PuIn2 (Cmmm), +2.25% biaxial strain in the (100) plane, other dimensions held | HSEsol (remark: not the ground state) | computed energy band gap: 0.0 eV
Ba3Sr3Pb2SiGe3 (C2, No. 5) | SevenNet-0 (machine-learned potential) | Voigt–Reuss–Hill shear modulus: 12.25 GPa | E_Hill: 32.25 GPa | Poisson's ratio (Hill): 0.316 | vL (polycrystal): 2.930 km s⁻¹ | isotropic aggregate VS: 1.520 km s⁻¹ | Debye temperature derived from elastic moduli: 155.1 K
Fe5Ni7 (Cmmm) | MACE-MPA-0 (machine-learned potential) | average volume per atom: 11 A^3/atom
Fe2PbSi (P4/mmm) | vdW-DF2 (remark: doubtful: it includes the strain energy of another functional's geometry) | ΔHf: 0.6 eV per atom
HfWSe4 (P2/m, No. 10), +0.75% biaxial strain parallel to (001) | TASK | electronic density of states near the Fermi level (within about 0.2 eV): 0.518 states/eV per atom
Mg6RuS6O2 (I4/mmm, No. 139) | GGA-PBEsol | ΔHf: -1.3 eV per atom
Ni9GaGe2 (P4/mmm, No. 123) | N12 | electronic density of states near the Fermi level (within about 0.4 eV): 0.951 states/eV per atom | spin polarization around the Fermi energy: -3.64 % | maximum local spin moment: 0.053 μB
D03 Ni3Sn | GGA-PBEsol | average volume per atom: 12 A^3/atom [lab value: volume = 13.37 Å³/atom (diffraction)]
Ti3TaCo4Si4 (Pmm2), on the lattice of Ti3TaCo4Al4 | HISS | magnetic moment: 0.6 μ_B/atom
Ni2CuSn (Fm-3m, No. 225), -3% biaxial strain parallel to (111) | r²SCAN+SOC | computed energy band gap: 0.0 eV
Sr2NiO2Br2 (I4/mmm, No. 139), NSP calculation | rev-vdW-DF2 | electronic density of states near the Fermi level (within about 0.4 eV): 0.618 states/eV per atom | relative energy E_rel (FM-initialized state taken as zero): 24.08 meV per Ni atom
Cu2CdIn2Se5 (Cm, No. 8) | HSE06 hybrid DFT | computed minimum direct band gap: 0.622 eV